Q: What does GFN1-xTB (tight binding) give for monoclinic C<sub>3</sub>Ge<sub>5</sub> [No. 8] (+3% isotropic strain within the (001) plane)?
A: The mean atomic volume is 16.0 Å^3/atom.

Task: estimate the PBE+D3(BJ) result for rhombohedral B<sub>5</sub>N<sub>6</sub>Sc [No. 155].
Answer: a-axis lattice constant 4.624 Å, lattice parameter c 18.47 Å, ρ<sub>calc</sub> 2.667 g/cm3 and ⟨d<sub>NN</sub>⟩ 1.508 Å

Task: estimate the GGA-PBEsol result for tetragonal Mo<sub>2</sub>W<sub>3</sub> [No. 139].
Answer: out-of-plane (c-axis) ρλ product 7.591 10⁻¹⁶ Ω m²

Task: estimate the r²SCAN result for tetragonal AgCu [No. 123] (uniaxial [001] strain of +3%).
Answer: ρ<sub>calc</sub> 9.783 g/cm3, ⟨d<sub>NN</sub>⟩ 2.739 Å, shortest center-to-vertex distance in the Ag coordination polyhedron 2.739 Å, first-shell Ag bond distance (max.) 2.743 Å and mean lateral strain ε<sub>lat</sub> -1.118 %
Experiment gives unstrained AgCu (amorphous) a density of 9.75 g/cm³ (metallic glass).

Q: What does GGA-PBEsol give for CsRbYTlCl6 [F-43m]?
A: The lowest optical-branch frequency at the BZ center (negative for an imaginary mode) is -56.26 cm^-1.

Task: estimate the GGA-PBE result for cubic titanium(IV) oxide [No. 227] (P = 1.5 GPa).
Answer: mean atomic volume 24.3 Å^3/atom
When TiO2 (P42/mnm) at ambient pressure is measured, the volume is 10.40 Å³/atom (diffraction).

Task: estimate the DFT-LDA result for orthorhombic MnNi [No. 38] (+3% strain along the [010] axis, no transverse cell relaxation).
Answer: largest local spin magnetic moment μ<sub>spin</sub> 2.558 Bohr magnetons, E<sub>strained</sub> − E<sub>unstrained</sub> 6.108 meV/atom and applied uniaxial stress (σ > 0 for tension) 5.217 GPa

Task: estimate the LAK result for trigonal Ge<sub>2</sub>Pb [No. 164].
Answer: DOS near E<sub>F</sub> (about ±0.2 eV) 0.136 states/eV per atom